Simulation summary

| crystal | symmetry | case | method | remark | result | experiment |
|---|---|---|---|---|---|---|
| SnGe₂SSe₅ | Cm, #8 | - | PET-OMat-S+D3(BJ) (machine-learned potential) | - | volume per atom 23.1 Å³/atom | - |
| TiCr2AlC2 | P63/mmc | - | AM05 | - | net magnetization 0.30 μB/atom | - |
| Po3AsP | P2/c | +1.5% biaxial strain in the (100) plane | rev-vdW-DF2 | - | volume per atom 30.1 Å³/atom | - |
| rock-salt cadmium(II) sulfide | Fm3̄m, #225 | -3% biaxial strain in the (110) plane | HSE06 | - | density ρ 6.096 g/cm³; mean NN distance 2.648 Å; shortest S–neighbor distance in the first coordination shell 2.648 Å; largest S–ligand distance in the first coordination shell 2.729 Å; strain along the (110) plane normal 2.850 % | unstrained CdS (wurtzite, zincblende): density 4.82 g/cm³ (300 K) |
| In₂CaSe₄ | P4̄2m, #111 | - | PBEsol+D3(BJ) | - | m_e* 0.17 mₑ | - |
| MgNi₇ | Fm3̄m, #225 | +1% biaxial strain in the (001) plane, other dimensions held | PBEsol | doubtful | net magnetization 0.37 μB/atom | - |
| coesite (silicon dioxide) | C2/c, #15 | +0.8% biaxial strain in the (010) plane | HSE06 | - | volume per atom 11.7 Å³/atom | unstrained SiO2 (C2/c): volume 12.71 Å³/atom (diffraction) |
| RhNiAl | Fmmm | - | PBEsol | - | calculated energy gap 0.00 eV | - |
| ordered CdSe₀.₁₂₅Te₀.₈₇₅ | Pmm2, #25 | - | r²SCAN+D4+SOC | - | calculated energy gap 0.82 eV | - |
| Zr3TiV2Ge4 | Amm2 | - | PET-MAD-S 1.6 (machine-learned potential) | - | lowest zone-center optical phonon frequency (negative if imaginary) 83.34 cm⁻¹ | - |
| Ni₃Pd₃GeSi₅ | P4mm, #99 | -3.6% uniaxial strain along [110], other dimensions held | SevenNet-l3i5 (machine-learned potential) | doubtful: it relaxed to a cell whose proportions differ from the given one's by over 8% | energy relative to the unstrained structure 14.38 meV/atom; tension-positive uniaxial stress -10.46 GPa | - |
| KIrAu3C6N6 | P312 | - | PBEsol | - | enthalpy of formation 0.27 eV per atom | - |
| Pt7Pd | Fm-3m | - | PET-MAD-S 1.6 (machine-learned potential) | - | Voigt–Reuss–Hill shear modulus 31.87 GPa; Young's modulus (Voigt–Reuss–Hill average) 90.98 GPa; elastic stiffness c11 237.8 GPa; elastic stiffness c12 193.9 GPa; elastic stiffness c44 40.91 GPa; polycrystalline Poisson's ratio ν (Hill average) 0.427 | - |
| Pd₃GdB | Pm3̄m, #221 | - | PBEsol | doubtful | density ρ 10.35 g/cm³; mean NN distance 2.315 Å; cell parameter a 4.276 Å; average nearest-neighbor distance at the 12-coordinate Gd site 3.023 Å | a = 4.146 Å (diffraction) |
| AlGaAu₂Sr | I4̄m2, #119 | - | r2SCAN | - | volume per atom 21.6 Å³/atom | - |
| GaAlCu₂Rh₂Ru₂ | P4mm, #99 | - | PET-OMat-S (machine-learned potential) | - | elastic stiffness c44 116.1 GPa; polycrystalline Poisson's ratio ν (Hill average) 0.330; longitudinal sound speed in the polycrystalline material 5.399 km/s; shear sound speed (polycrystalline) 2.719 km/s; elastic Debye temperature θ_D 382.3 K | - |
| Mg₅Pb₂S₄Se₃ | R3m, #160 | on the lattice of Hg2Mg5S4Se3 | r2SCAN | - | mean NN distance 2.507 Å; average nearest-neighbor distance at the 4-coordinate Pb site 2.801 Å | - |
| litharge (lead monoxide) | - | +4.5% shear strain between [100] and [001] | HISS | - | calculated lowest direct bandgap 3.709 eV; reciprocal of the direction-averaged inverse hole effective mass 2.525 mₑ | unstrained PbO (P4/nmm): smallest direct gap 2.84 eV (300 K, optical absorption) |
| Cu5CoPd3Pt | Pmm2 | - | HSE06 | - | net magnetization 0.24 μB/atom | - |
| indium gallium zinc oxide | R3m, #160 | +1.5% biaxial strain in the (10-10) plane, other dimensions held | r2SCAN | - | energy relative to the unstrained structure 6.009 meV/atom; average in-plane normal stress (+ tensile, − compressive) 5.573 GPa | - |
| C15 Pd₂Ca | - | - | r2SCAN | without LO-TO splitting | maximum zone-center phonon frequency (no LO-TO splitting) 250 cm⁻¹ | - |
| AgAlSe2 | P-4m2 | -3% biaxial strain in the (001) plane | PET-MAD-S 1.6 (machine-learned potential) | - | energy relative to the unstrained structure 10.07 meV/atom; average in-plane normal stress (+ tensile, − compressive) -2.240 GPa | - |
| W₂NiLa₂Sr₂O₁₂ | R3̄m, #166 | at 20 GPa | PBEsol | - | calculated energy gap 1.16 eV | - |
| PdCo₂Fe₂Ni₂ | Cm, #8 | R3m order with 25% unlike pairs | HSEsol | doubtful: the cells may be in different spin or electronic states, so their differences needn't come from the stated change | N(E) within ~0.4 eV of E_F 0.411 states/eV per atom; spin polarisation of the electronic states near the Fermi level -47.18 %; maximum local spin moment 3.225 μB | - |